[GFN1-xTB (tight binding)] ordered Ge₀.₁₂₅Si₀.₈₇₅C (R3m): harmonic average of the effective mass of holes over crystal directions = 0.849 m_e
[PBE+U] Cr₃HfNa₂O₈ (R3̄m): cell volume per atom = 12.1 Å³/atom
[HSEsol] In3Ga2AlSb6 (P3m1), P3m1 order with 0% unlike pairs (remark: doubtful: the step to a band edge, which was taken from another method's bands, may not hold here): theoretical band gap = 0.36 eV
[PET-MAD-S 1.6+D3(BJ) (machine-learned potential)] TiNF (F4̄3m): cell volume per atom = 9.7 Å³/atom
[PBE] NiPdPt₂Si₄ (Pm), (100)-plane biaxial strain: +1.2%: density of electronic states g(E) within roughly 0.2 eV on either side of the Fermi level = 0.316 states/eV per atom, strain energy E_s = 3.693 meV atom⁻¹, average in-plane stress (tensile positive) = 3.311 GPa
[rev-vdW-DF2] M-YTaO4 (C2/c) (remark: doubtful: it includes the strain energy of another functional's geometry): relative energy E_rel (reference: P4̄m2 structure) = -205.4 meV atom⁻¹
[PBE+D3] BiLiCs₂Br₆ (Fm3̄m), uniaxial strain ∥ [111]: -0.5%: strain energy E_s = 0.089 meV atom⁻¹, uniaxial stress σ (positive in tension) = -0.162 GPa
[PBEsol] chalcopyrite AlCuSe₂: theoretical min. direct gap = 0.949 eV; vs expt.: band gap = 2.7 eV (chalcopyrite, 298 K)
[PBE] Na6SbBi (P-6m2), +1% uniaxial strain along [1-100], other dimensions held: lowest ω_opt(Γ) (< 0 if imaginary) = 36.56 cm-1
[PBE] NiCo₂RuSi₈ (C2/m), pressurized to 12 GPa: cell parameter a = 12.59 Å, cell length b = 3.737 Å, unit-cell parameter c = 6.566 Å, volumetric mass density = 5.475 g/cm³, mean nearest-neighbour (NN) spacing = 2.279 Å, minimum first-shell distance around Ni = 2.289 Å
[PBEsol] SnCoCu₂Se₄ (Fmm2), uniaxial strain ∥ [001]: +3%: density of electronic states g(E) within roughly 0.4 eV on either side of the Fermi level = 0.495 states/eV per atom, largest local magnetic moment (spin contribution) = 1.801 μ_B, strain energy E_s = 2.422 meV atom⁻¹, uniaxial stress σ (positive in tension) = 1.190 GPa
[PBEsol] Fe₆HfGe₆ (P6/mmm), FM ordering: cell volume per atom = 13.1 Å³/atom; vs expt.: Fe6HfGe6 (P6/mmm): volume = 13.48 Å³/atom (diffraction)
[PBEsol] Y3In2Al2GaN8 (Cm) (remark: doubtful): harmonic average of the effective mass of holes over crystal directions = 0.953 m_e
[revPBE] SiC (P6₃/mmc): cell volume per atom = 8.6 Å³/atom; vs expt.: SiC (27-layer polytype, R3m): volume = 10.34 Å³/atom (diffraction)
[PBEsol] BaPb2Sn3O9 (P4/mmm): cell volume per atom = 13.7 Å³/atom
[GW (G₀W₀@PBE)] ZrGeO₄ (I4̄m2): theoretical min. direct gap = 5.241 eV
[PBE] AlNi₂As (Pmn2₁), (001)-plane biaxial strain: +0.8%: maximum distance from Al to its first-shell neighbors = 2.840 Å, out-of-plane strain ε_⊥ for the (001) orientation = -0.936 %
[PBEsol] NbTiCrN₃ (P3m1), (112̄0)-plane biaxial strain: -2%: theoretical band gap = 0.00 eV
[r²SCAN] SnO₂ (P6₂22): cell volume per atom = 22.7 Å³/atom; vs expt.: SnO2 (P42/mnm): volume = 11.92 Å³/atom (diffraction)
[HSE06@PBE] tetragonal Ru₂Si₃ (P4̄c2), uniaxial strain ∥ [001]: -1.5%: theoretical band gap = 0.78 eV; vs expt.: unstrained Ru2Si3 (tetragonal (high-temperature), P-4c2): band gap = 0.44 eV (high-temperature phase, from resistivity, resistivity vs temperature)
[SevenNet-l3i5 (machine-learned potential)] Ti2NbWCo8 (Pmm2): cell volume per atom = 12.3 Å³/atom
[GFN1-xTB (tight binding)] In₃PAs₂ (Pmm2), (001)-plane biaxial strain: -1%: strain energy E_s = 0.966 meV atom⁻¹, average in-plane stress (tensile positive) = -0.560 GPa
[PBEsol] vacancy-ordered double perovskite Rb2SnBr6 (Fm-3m) (remark: doubtful): orientationally averaged electronic relative permittivity ε_r,∞ = 3.645, isotropically averaged refractive index n(λ → ∞) = 1.909
[PBE] AgPd6AuSn4 (P-3m1), at 3 GPa (remark: doubtful): density of electronic states g(E) within roughly 0.4 eV on either side of the Fermi level = 0.365 states/eV per atom
[PBE] Sr2GaTaO6 (I4/m), +1% biaxial strain in the (001) plane, other dimensions held: theoretical min. direct gap = 4.012 eV
[PBE] ordered RuSn₀.₇₅Si₀.₂₅ (R3): lowest ω_opt(Γ) (< 0 if imaginary) = 97.03 cm-1
[PBE] SnZrPb₂O₆ (R3m): cell volume per atom = 14.7 Å³/atom
[LDA] Nb₂W₂Ta (I4/mmm): formation energy from the elements = -0.06 eV atom⁻¹
[PBE] NiAl₃ (Pm3̄m): density of electronic states g(E) within roughly 0.2 eV on either side of the Fermi level = 0.470 states/eV per atom, average electron speed at the Fermi level = 7.236 10⁵ m/s, VRH shear modulus G = 35.77 GPa, Hill Young's modulus E_H = 96.95 GPa, elastic tensor component C11 = 187.9 GPa, elastic tensor component C12 = 73.43 GPa; vs expt.: NiAl3 (Pnma): Young's modulus = 138 GPa (single crystal, whisker, along its axis, median)
[PBEsol] NbS₂, two-dimensional structure: density of electronic states g(E) within roughly 0.2 eV on either side of the Fermi level = 0.588 states/eV per atom, mean in-plane stiffness (2D Young's modulus) = 91.64 N/m
[PBEsol] Hf₂Ba₂P₃F₃ (P6̄m2): density of electronic states g(E) within roughly 0.2 eV on either side of the Fermi level = 0.284 states/eV per atom
[PET-OMat-S (machine-learned potential)] ordered Ga₀.₅Al₀.₅N (C2): cell volume per atom = 10.9 Å³/atom